Simulation summary

Within GLLB-SC, Y₂SeO₆ (I-42m, no. 121) (under biaxial strain of -2% in the (110) plane) (remark: doubtful) is found to have a directionally averaged hole effective mass (harmonic mean) of 1.875 m₀.
Within r2SCAN, ZrCr₂B₄ (Immm, no. 71) is found to have an average volume per atom of 9.2 Å^3/atom.
Within evGW0@r2SCAN, C2H12F6N2Si (C2/c) is found to have a theoretical energy gap of 11.73 eV.
Within SevenNet-0 (machine-learned potential), AgZn2GaO4 (Ama2) is found to have a formation energy from the elements of -1.26 eV per atom.
gadolinium dicarbide (C2/c, no. 15) was studied in r2SCAN, where its magnetic moment equals 2.33 μB/atom.
Cu₆PbWTe₈ (F-43m, no. 216) was studied in r2SCAN, where its density equals 6.722 g/cm^3, its average nearest-neighbor distance equals 2.596 Å, its a equals 12.10 Å and its Te-site bond length averaged over the 4 nearest neighbours equals 2.620 Å.
yttrium monoaluminate (Pnma, no. 62) was studied in PBEsol, where its directionally averaged hole effective mass (harmonic mean) equals 1.013 m₀.
Within r2SCAN, Nb3Ir (Pm-3n) is found to have an a of 5.147 Å, a density of 11.47 g/cm^3, an average nearest-neighbor distance of 2.649 Å, a shortest Nb–X distance (X in the first shell) of 2.573 Å and a maximum first-shell bond length around niobium of 3.152 Å. Measurements on it find a = 5.135 Å (A15) and a density of 11.52 g/cm³.
Sc₄Ag₂CuAl (R-3m, no. 166) was studied in PBEsol (remark: without LO-TO splitting), where its ω_max(Γ) equals 283 1/cm.
HfZr2VN4 (C2) (spins alternating (110) planes) was studied in r2SCAN, where its density equals 8.514 g/cm^3 and its average nearest-neighbor distance equals 2.226 Å.
Mg6MnAs2 (P-62m) was studied in r2SCAN, where its magnetic moment equals 0.46 μB/atom.
RbCdCO₃F (P-6m2, no. 187) was studied in r2SCAN, where its theoretical energy gap equals 2.38 eV. Measurements on it find an optical gap of 5.05 eV (powder, diffuse reflectance).